Simulation summary

compound; symmetry; case; method; remark; result; measured
Co5Ru3; P-6m2; -; GGA-PBE; -; "density of states within about 0.2 eV of the Fermi level 1.089 states/eV per atom; spin polarisation near the Fermi level -45.32 %; largest spin moment on one atom 1.717 μB"; -
MgAlCH; P4/mmm; -; rSCAN; doubtful: it includes the strain energy of another functional's geometry; formation energy 0.0 eV per atom; -
AuLi2Ge; F-43m; -; GGA-PBE; -; volume 15 Å³ per atom; volume 14.68 Å³/atom (diffraction)
FeSi; P213; on the lattice of OsSi; GGA-PBEsol; -; lowest optical phonon at the zone centre (negative if imaginary) 148.1 cm⁻¹; -
orthorhombic TiBaO3; -; -1.5% uniaxial deformation along [001]; HSE; -; theoretical smallest direct gap 3.740 eV; unstrained TiBaO3 (tetragonal, P4mm): smallest direct gap 3.05 eV (single crystal, 298 K, from k^2 extrapolation, optical absorption edge)
ScLuO3; P3m1; -; DFT-LDA; without LO-TO splitting; highest zone-center phonon frequency 566 cm⁻¹; -
CaMn2PAs; P3m1; at 8 GPa; GGA-PBEsol; -; net magnetic moment 0.1 μB per atom; -
W2CrO9; Cmmm; on the lattice of W2MoO9; r²SCAN; doubtful; theoretical band gap 0.0 eV; -
Sn3N4; I-43d; -; GGA-PBEsol; doubtful; hole mass (harmonic mean over directions) 0.862 m_e; -
ZnBa2Sb2; Ibam; -; PET-MAD-S 1.6+D3(BJ) (machine-learned potential); -; formation energy -1.1 eV per atom; -
Sn3Ge2Pb; P3m1; -; PET-OMat-S (machine-learned potential); -; "shear modulus (Hill average) 16.24 GPa; Young's modulus (Hill average) 42.38 GPa; elastic constant C11 57.73 GPa; elastic constant C12 25.95 GPa; elastic constant C13 23.45 GPa; elastic constant C33 65.18 GPa"; -
TlFe2P; Pnma; -; GGA-PBE; -; formation energy 0.1 eV per atom; -
Zn3SSeTe; P3m1; ε_biax = +0.75% in the (0001) plane; GGA-PBE; -; volume 25 Å³ per atom; -
MoWS3Se; P3m1; ε_biax = +2% in the (0001) plane; HSE06@PBE; -; theoretical band gap 1.0 eV; -
HgAlGaS4; P2; -; GGA-PBEsol; doubtful; hole mass (harmonic mean over directions) 0.445 m_e; -
layered perovskite Ti3La2Na2O10; -; ε_biax = +4.5% in the (001) plane; GGA-PBEsol; -; strain normal to the (001) plane -3.590 %; -
ordered Ga0.5Al0.5N; P3m1; ε_biax = -2.4% in the (0001) plane; GGA-PBE; -; theoretical band gap 2.6 eV; -
NbCo2Ru; P4/mmm; -; WC; -; "density of states within about 0.2 eV of the Fermi level 1.032 states/eV per atom; mean Fermi velocity 3.294 10⁵ m/s"; -
HfSe2; P6_3mc; -; PBE+D3(BJ); -; "elastic constant C33 42.70 GPa; elastic constant C44 8.48 GPa; Poisson's ratio (Hill average) 0.245"; -
Mg2CdZnO4; P3m1; +3.6% biaxial strain in the (11-20) plane, other dimensions held; PET-OMat-S (machine-learned potential); -; "energy relative to the unstrained cell 24.82 meV/atom; mean in-plane stress, positive in tension 7.725 GPa"; -
Mo2HfN3; C2/m; +1.6% uniaxial deformation along [010]; r²SCAN; -; "density of states within about 0.4 eV of the Fermi level 0.342 states/eV per atom; energy relative to the unstrained cell 3.458 meV/atom; uniaxial stress, positive in tension 6.384 GPa"; -
ordered Sn0.5Si0.5C; P-4m2; -; r2SCAN+rVV10; -; mean electron effective mass 0.30 electron masses; -
SnZrS3Se; P3m1; +0.75% uniaxial deformation along [1-100]; vdW-DF; -; hole mass (harmonic mean over directions) 0.319 m_e; -
AlIn2Sb3; P3m1; -; GGA-PBE; -; theoretical band gap 0.1 eV; -
ordered Sc0.5Ga0.5N; I4_1/amd; -; MACE-MPA-0 (machine-learned potential); -; volume 11 Å³ per atom; -
wurtzite AlN; -; -; PET-OMat-S+D3(BJ) (machine-learned potential); -; volume 10 Å³ per atom; volume 10.43 Å³/atom (diffraction)
α-cristobalite GeO2; P41212; +2.4% biaxial strain in the (001) plane; HSE06@PBE; -; theoretical smallest direct gap 5.270 eV; unstrained GeO2 (rutile, P42/mnm): band gap 4.68 eV
MgO2; P42/mnm; -; revTPSS; -; density of states within about 0.2 eV of the Fermi level 1.562 states/eV per atom; -
ScGaTa2O8; Imm2; -; PET-OMat-S (machine-learned potential); -; volume 12 Å³ per atom; -
MoWSe3Te; -; sheet, uniaxially strained in-plane by -0.75%, normal to a shortest lattice vector; r²SCAN; -; mean electron effective mass 0.49 electron masses; -
Au4Ni2Pd3Sb3; P3m1; -; MACE-MPA-0 (machine-learned potential); -; formation energy 0.1 eV per atom; -
ZrSi3C4; P3m1; -; r²SCAN; -; mean electron effective mass 1.18 electron masses; -